{"compound": "EuFe4Sn2", "space_group": "Pnnm", "method": "PBE+U", "energy of formation [eV per atom]": 0.0}
{"compound": "BaMnO2S", "space_group": "P4/mmm", "method": "RPBE", "net moment [μB per atom]": 0.7}
{"compound": "ZrSSe", "space_group": "P3m1", "system": "+2.4% uniaxial strain along [11-20], other dimensions held", "method": "PET-OMAD-S+D3(BJ) (machine-learned potential)", "energy relative to the unstrained cell [meV/atom]": 4.475, "uniaxial stress, positive in tension [GPa]": 2.765}
{"compound": "MgTe", "space_group": "Fm-3m", "method": "MACE-MPA-0+D3(BJ) (machine-learned potential)", "volume [Å³ per atom]": 25, "experiment": "MgTe (P63mc): volume 32.42 Å³/atom (diffraction)"}